Task: estimate the r²SCAN+rVV10+SOC result for intermetallic ScPtAgZn (#216).
Answer: atomic volume 16.3 Å³ per atom

Q: What does PET-MAD-S 1.6 (machine-learned potential) give for the scandium indium telluride ScIn2Te4 (#74)?
A: The atomic volume is 33.7 Å³ per atom.

Task: estimate the r²SCAN result for ordered TaW0.5Mo1.5N2 (#99).
Answer: atomic volume 11.4 Å³ per atom

Task: estimate the r²SCAN result for the calcium yttrium copper germanide CaYCu2Ge2 (#164).
Answer: atomic volume 19.9 Å³ per atom

Q: What does GGA-PBEsol give for ZrHfN2O (#107) (remark: doubtful: it relaxed to a cell whose proportions differ from the given one's by over 8%)?
A: The atomic volume is 17.3 Å³ per atom.

Task: estimate the r²SCAN result for intermetallic CoPt3Cu4 (#2).
Answer: atomic volume 13.2 Å³ per atom

Q: What does r²SCAN give for TaRb3Se3Te (#36)?
A: The atomic volume is 38.4 Å³ per atom.

Task: estimate the r²SCAN result for ordered Ta0.5Nb0.5CrMo4 (#12).
Answer: atomic volume 15.3 Å³ per atom

Q: What does GGA-PBEsol give for the cesium lead arsenide CsPbAs (#160) (remark: doubtful: it relaxed to a cell whose proportions differ from the given one's by over 8%)?
A: The atomic volume is 36.6 Å³ per atom.

Task: estimate the GGA-PBEsol result for the barium strontium copper arsenide Ba2SrCu3As3 (#155).
Answer: atomic volume 23.4 Å³ per atom

Task: estimate the rVV10 result for Ac2SiBr2 (#164).
Answer: atomic volume 36.4 Å³ per atom

Task: estimate the r²SCAN result for L21 GaNi2Zr.
Answer: atomic volume 13.9 Å³ per atom
When it is measured, the volume is 14.21 Å³/atom (diffraction).

Task: estimate the GGA-PBEsol result for Co6Al7Ga (Pm).
Answer: atomic volume 12.6 Å³ per atom

Task: estimate the r²SCAN result for intermetallic Mn2Pt6Ni (#69) (remark: not the ground state).
Answer: atomic volume 14.5 Å³ per atom

Task: estimate the PET-OMat-S (machine-learned potential) result for intermetallic WNi3Ru (#8).
Answer: atomic volume 12.4 Å³ per atom

Q: What does r²SCAN give for the cadmium mercury oxide Cd2HgO3 (#44)?
A: The atomic volume is 16.8 Å³ per atom.

Q: What does GGA-PBEsol give for Be2CdSe3 (Cc)?
A: The atomic volume is 20.1 Å³ per atom.

Q: What does PET-OMat-S (machine-learned potential) give for the tantalum molybdenum silicide TaMoSi (#46)?
A: The atomic volume is 15.4 Å³ per atom.

Task: estimate the r²SCAN result for Ga2V4BC (#6).
Answer: atomic volume 12.1 Å³ per atom

Task: estimate the GGA-PBEsol result for BaInTeO6 (P312).
Answer: atomic volume 16.1 Å³ per atom

Task: estimate the MACE-MPA-0 (machine-learned potential) result for intermetallic MnPt6Ni5 (#10).
Answer: atomic volume 13.6 Å³ per atom

Q: What does GGA-PBEsol give for AgCuLi2Sr2O4 (#5)?
A: The atomic volume is 14.2 Å³ per atom.

Task: estimate the r²SCAN result for Ga4NPAs2 (#121).
Answer: atomic volume 18.7 Å³ per atom

Q: What does r²SCAN give for intermetallic CaLaZnIn (#216)?
A: The atomic volume is 27.9 Å³ per atom.

Task: estimate the GGA-PBEsol result for the vanadium titanium molybdenum oxide V2TiMoO8 (#35).
Answer: atomic volume 10.2 Å³ per atom

Q: What does r²SCAN give for GaAlS2Se (#8)?
A: The atomic volume is 22.9 Å³ per atom.

Q: What does LAK give for tin disulfide (#227)?
A: The atomic volume is 24.1 Å³ per atom.

Q: What does PET-MAD-S 1.6 (machine-learned potential) give for Al5GaP3Sb3 (#25)?
A: The atomic volume is 24.6 Å³ per atom.

Q: What does r²SCAN give for intermetallic V8Pt (#139)?
A: The atomic volume is 13.4 Å³ per atom.

Task: estimate the MACE-MPA-0 (machine-learned potential) result for NiRu2Si2 (Pmma).
Answer: atomic volume 13.7 Å³ per atom

Q: What does PET-OMat-S (machine-learned potential) give for Ag3AsSe4 (Pmn21)?
A: The atomic volume is 26.7 Å³ per atom.

Task: estimate the EAM (force field) result for Pt4NiAg (P4/mmm).
Answer: atomic volume 14.4 Å³ per atom